Task: estimate the DFT-r2SCAN result for PbGaTaO₆ (P312, trigonal).
Answer: clamped-ion permittivity ε_∞ computed with the r2SCAN functional 5.67

Task: estimate the DFT-r2SCAN result for Li₃MoBr₆ (P-62m, hexagonal).
Answer: mass density 4.07 g/cm^3, ΔE vs. competing phases 23 meV/atom and cohesive energy (E_coh) 3.18 eV/atom

Task: estimate the DFT-r2SCAN result for LiCdP₇ (P321, trigonal).
Answer: volume 28.0 Å³/atom

Q: What does r2SCAN+rVV10 give for CsLiF₂ (I-42d, tetragonal)?
A: The volume is 16.9 Å³/atom.
Measurements on CsLiF2 (C2/c) find a volume of 17.88 Å³/atom (diffraction).

Task: estimate the DFT-r2SCAN result for CsRb₃F₃ (Pm-3m, cubic).
Answer: mass density 3.63 g/cm^3, ΔE vs. competing phases 102 meV/atom, cohesive energy (E_coh) 3.15 eV/atom and electronic DOS g(E_F) 0.10 per eV per atom

Q: What does r2SCAN+U give for RaCoO₃ (P6₃/mmc, hexagonal)?
A: The calculated smallest direct band-gap energy E_g,dir is 1.41 eV.

Task: estimate the DFT-r2SCAN result for La₁₃Rh₄Bi₉Te₄ (R3, rhombohedral).
Answer: formation enthalpy -1.31 eV/atom

Task: estimate the DFT-r2SCAN result for Mo₄Ni₅Si₃ (P2/m, monoclinic).
Answer: mass density 8.73 g/cm^3, ΔE vs. competing phases 2 meV/atom, cohesive energy (E_coh) 5.41 eV/atom and electronic DOS g(E_F) 0.62 per eV per atom

Q: What does r2SCAN+rVV10 give for CsSbO₂ (C2/c, monoclinic)?
A: The formation enthalpy is -1.68 eV/atom.

Q: What does DFT-r2SCAN give for Li9Zn9Pb2 (I-4)?
A: The volume is 15.5 Å³/atom.

Task: estimate the DFT-r2SCAN result for NpAlB₄ (Pbam, orthorhombic) (remark: the magnetic order is undecided).
Answer: magnetization M 0.00 μ_B/atom

Q: What does the RPA on the volume (on PBEsol's orbitals) give for Rb₂SiS₃ (C2/m, monoclinic)?
A: The V_RPA is 29.17 Å³/atom.
Measurements on Rb2SiS3 (C2/m) find a volume of 29.48 Å³/atom (296 K, diffraction).

Task: estimate the DFT-r2SCAN result for Ba₃FeN₃ (P6₃/m, hexagonal).
Answer: magnetization M 0.00 μ_B/atom

Q: What does DFT-r2SCAN give for Cs3Cl3F4 (I4/mcm)?
A: The volume is 26.7 Å³/atom.

Task: estimate the DFT-r2SCAN result for MgHg2 (I4/mmm).
Answer: incompressibility 51 GPa

Task: estimate the DFT-HSE06 result for HgHfO₃ (R-3c, rhombohedral).
Answer: calculated band-gap energy 2.81 eV